Computed values

formula & space group & system & method & remark & result & observed \\
\hline
Sr2CoZnO2Se2 & Cm & S_O defect (next to 1 Zn), 1 out of 8 & r2SCAN & - & net spin moment of the cell 0.000 μB; largest spin moment on one atom 2.290 μB & - \\
Mo2Mn3Co & R-3m & - & PBEsol & - & density of states within about 0.4 eV of the Fermi level 1.187 states/eV per atom; shear modulus (Hill average) 145.0 GPa; Young's modulus (Hill average) 375.7 GPa; elastic constant C11 511.7 GPa; elastic constant C12 217.5 GPa; elastic constant C13 195.4 GPa & - \\
Rb3OI & Pm-3m & Cl_I defect, 1 out of 7 & SevenNet-0 (machine-learned potential) & - & substitution energy -0.54 eV & - \\
CoNiAs & F-43m & (110) surface, 5.7 Å film & WC & - & density of states within about 0.2 eV of the Fermi level 0.689 states/eV per atom & - \\
BaCa3Al8 & P3m1 & neutral Ca vacancy (next to 12 Al and 4 Ca), 36-atom cell, from the pure elements & PBEsol & - & formation energy 2.17 eV & - \\
Ni2AuGa & Pmma & - & PBEsol & - & bulk modulus 188 GPa & - \\
MnPtGe & P-6m2 & (11-20) surface, 6.4 Å film & PBEsol+DMFT & - & computed band gap 0.00 eV & - \\
TaWS2Se2 & Pm & Br_Se defect (site 1 of 4), 1 out of 8 & rev-vdW-DF2 & - & density of states within about 0.4 eV of the Fermi level 0.358 states/eV per atom & - \\
CaInF6 & Fm-3m & (0 0 1) face, 17.2 Å thick film & vdW-DF3-opt1 & - & work function 9.84 eV & - \\
wolframite-type ScNbO4 & P2/c & (110) surface, 3.7 Å film & r2SCAN & - & ionization potential 7.30 eV & - \\
SrAuZnSi2 & I-4m2 & (1 0 0) face, 4.3 Å thick film & rev-vdW-DF2 & - & computed band gap 0.00 eV & - \\
Ge11Si & Pm & neutral v_Ge defect (site 3 of 11), in the silicon-rich limit, using a cell of 48 atoms & HSE06 & doubtful: it includes the strain energy of another functional's geometry & formation energy 3.28 eV & - \\
La2GeMoO8 & I-4 & neutral Mo vacancy, 48-atom cell & r²SCAN+rVV10 & - & net spin moment of the cell 6 μB; largest spin moment on one atom 1.062 μB & - \\
Ag3PS4 (silver thiophosphate) & Pmn21 & Ge_Ag defect (site 1 of 2), 1 out of 12 & HSE06 & - & computed widest gap near the Fermi level 1.522 eV; computed gap between filled and empty levels 0.000 eV & undoped Ag3PS4 (Pmn21): band gap = 2.43 eV (powder, diffuse reflectance) \\
In6P2As3Sb & Pmm2 & S_As defect (site 1 of 2), 1 out of 6 & r2SCAN & - & computed gap between filled and empty levels 0.000 eV & - \\
HfMoFe4 & F-43m & neutral v_Mo defect, supercell size: 24 atoms, reference: pure elements & r2SCAN & doubtful & formation energy 2.73 eV & - \\